Computed values

1. C6H15NO4 [P-3]: r2SCAN+rVV10 volume per atom 7 Å^3/atom; vs observed: volume 7.64 Å³/atom (300 K, diffraction)